| Crystal | Space group | Method | Result | measured |
|---|---|---|---|---|
| AgSeTl | P4/nmm | r2SCAN+rVV10 | conduction-band density of states effective mass 0.45 m_0; m*e along the lightest axis 0.14 m_0; m*e along the heaviest axis 0.29 m_0; vertical energy gap from the conduction band edge to the next band up 2.18 eV; hole density-of-states effective mass 3.66 m_0; lowest hole effective mass in any crystal direction 0.40 m_0 | - |
| BS | C2/m | r2SCAN+rVV10 | conduction-band density of states effective mass 1.95 m_0; m*e along the lightest axis 0.38 m_0; m*e along the heaviest axis 3.94 m_0; vertical energy gap from the conduction band edge to the next band up 0.49 eV; hole density-of-states effective mass 2.52 m_0; lowest hole effective mass in any crystal direction 0.92 m_0 | BS (R-3m): hole mass 0.93 m_e (in the basal plane, 295 K, micro-ARPES) |
| Cd2ZnTeO6 | R3 | r2SCAN+rVV10 | conduction-band density of states effective mass 0.23 m_0; m*e along the lightest axis 0.23 m_0; m*e along the heaviest axis 0.24 m_0; vertical energy gap from the conduction band edge to the next band up 4.22 eV; hole density-of-states effective mass 6.94 m_0; lowest hole effective mass in any crystal direction 3.82 m_0 | - |
| LaPS | P2_1/m | r2SCAN+rVV10 | conduction-band density of states effective mass 0.36 m_0; m*e along the lightest axis 0.35 m_0; m*e along the heaviest axis 0.40 m_0; vertical energy gap from the conduction band edge to the next band up 1.04 eV; hole density-of-states effective mass 2.61 m_0; lowest hole effective mass in any crystal direction 1.59 m_0 | - |
| AgCuS | Cmcm | r²SCAN | conduction-band density of states effective mass 1.019 m_0; m*e along the lightest axis 0.549 m_0; m*e along the heaviest axis 1.112 m_0; vertical energy gap from the conduction band edge to the next band up 1.19 eV; hole density-of-states effective mass 0.742 m_0; lowest hole effective mass in any crystal direction 0.242 m_0 | - |
| WMoSe4 | P-6m2 | r2SCAN+D4 | conduction-band density of states effective mass 2.35 m_0; smallest vertical gap to the next band up among states near the conduction band edge 0.33 eV; m*e along the lightest axis 0.59 m_0; m*e along the heaviest axis 7.84 m_0; vertical energy gap from the conduction band edge to the next band up 0.33 eV; hole density-of-states effective mass 1.86 m_0 | - |
| Ca3S4Sn | Pm-3m | r2SCAN+rVV10 | conduction-band density of states effective mass 0.67 m_0; m*e along the lightest axis 0.23 m_0; m*e along the heaviest axis 0.23 m_0; vertical energy gap from the conduction band edge to the next band up 0.00 eV; hole density-of-states effective mass 0.02 m_0; lowest hole effective mass in any crystal direction 0.02 m_0 | - |
| Be2Br2I4Zn | I-42d | r2SCAN+rVV10 | conduction-band density of states effective mass 0.73 m_0; m*e along the lightest axis 0.75 m_0; m*e along the heaviest axis 0.92 m_0; vertical energy gap from the conduction band edge to the next band up 0.28 eV; hole density-of-states effective mass 7.98 m_0; lowest hole effective mass in any crystal direction 2.70 m_0 | - |